Calculated properties

We ran revTPSS on Mo₃ReS₇Te (space group #8) and found that its calculated band gap is 0.00 eV. We ran DFT-r2SCAN on AsIn₃P₂ (space group #44) and found that its calculated band gap is 0.75 eV. We ran HSE06@PBE on Br₄Cs₆O (space group #167) and found that its calculated band gap is 3.47 eV. Experiment gives unstrained InSb (zinc blende, F-43m) a band gap of 0.24 eV. We ran DFT-PBE on wurtzite InSb (+1.2% [112̄0] uniaxial strain) and found that its calculated band gap is 0.00 eV. Measurements on GaP0.5As0.5 (alloy, F-43m) find a band gap of 2.0 eV (300 K). We ran r2SCAN+D3(BJ) on ordered GaP₀.₅As₀.₅ (space group #156) and found that its calculated band gap is 1.30 eV. When ordered In₀.₅Al₀.₅Sb (space group #122) is calculated with PBE+D3, the calculated band gap is 0.58 eV. We ran rev-vdW-DF2 on Mo₃S₈Sn (space group #25) and found that its calculated band gap is 0.00 eV. We ran DFT (LDA) on Mo₂PtTe₈Ti (space group #25) and found that its calculated band gap is 0.00 eV. When Al₃BIn₂N₆ (space group #8) is calculated with PBE0@PBE, the calculated band gap is 3.37 eV. We ran WC on AlBMn₆Sb (space group #174) (FM) and found that its calculated band gap is 0.00 eV. We ran revPBE on AgLi₂P (space group #194) (pressure: 1.5 GPa) and found that its calculated band gap is 0.00 eV. We ran PBE0 on AlN₃Sc₂ (space group #164) (P3̄m1-type order, 33% pairs of dissimilar atoms) and found that its calculated band gap is 2.13 eV. When N₅Sc₄Y (space group #166) is calculated with DFT-r2SCAN, the calculated band gap is 0.32 eV. When ordered Sn₀.₃₇₅Ge₀.₆₂₅ (space group #156) is calculated with DFT (LDA), the calculated band gap is 0.00 eV. We ran DFT-PBEsol on a free-standing 2D crystal of OSn and found that its calculated band gap is 2.44 eV. We ran DFT (LDA) on Al₅As₃GaSb₃ (space group #156) and found that its calculated band gap is 0.00 eV. We ran HSE06@PBE on ordered LiTa₀.₅Nb₀.₅O₃ (space group #146) (biaxially strained by +1.5% in the (0001) plane) and found that its calculated band gap is 5.99 eV. Measurements on O2Si (P3221) find a band gap of 9.0 eV (quartz, approximate). We ran GW (G0W0@PBE) on alpha-quartz O₂Si (space group #154) and found that its calculated band gap is 8.83 eV. When ordered AlP₀.₄As₀.₆ (space group #8) (lattice fixed to that of Ga₅P₂As₃) is calculated with HSEsol, the calculated band gap is 1.94 eV. We ran DFT-PBEsol on CMoN₂Ti₂ (space group #164) (+0.8% [11̄00] uniaxial strain) and found that its calculated band gap is 0.00 eV. When NaO₆YZr₂ (space group #38) (pressure: 6 GPa) is calculated with DFT-PBE, the calculated band gap is 3.50 eV. We ran HSEsol on Ba3Ti2SnO9 (space group Amm2) and found that its calculated band gap is 3.70 eV. When ordered Cs₀.₅K₀.₅Cr₂As₂ (space group #12) is calculated with DFT (LDA), the calculated band gap is 0.00 eV. We ran HSE06@PBE on BaCClNS (space group #11) (-1.5% [010] uniaxial strain) and found that its calculated band gap is 5.31 eV. We ran DFT-PBE on HgV2P4O14 (space group P-1) (-2% biaxial strain in the (010) plane) and found that its calculated band gap is 0.00 eV. As measured, unstrained CdS (P63mc) has a band gap of 2.5 eV. We ran HSE06@PBE on hexagonal CdS (biaxially strained by -2.4% in the (0001) plane) and found that its calculated band gap is 1.95 eV. We ran PBE0@PBE on Sb2SSeTe (space group R3m) (+0.75% biaxial strain in the (0001) plane) and found that its calculated band gap is 1.04 eV. We ran DFT-r2SCAN on C₂TaTi (space group #166) (lattice fixed to that of ZrTaC₂) and found that its calculated band gap is 0.00 eV. When Al₆N₅P (space group #156) (biaxially strained by -2% in the (0001) plane) is calculated with DFT-r2SCAN, the calculated band gap is 0.00 eV. We ran HSE06@PBE on ordered Ga₀.₅Al₀.₅Sb₀.₂₅As₀.₇₅ (space group #115) and found that its calculated band gap is 1.40 eV. When Au₄CdGeLa₂ (space group #166) (biaxially strained by +0.8% in the (101̄0) plane) is calculated with DFT-PBEsol, the calculated band gap is 0.00 eV. We ran PBE0 on ordered Cd₀.₅Zn₀.₅Te (space group #156) and found that its calculated band gap is 2.19 eV.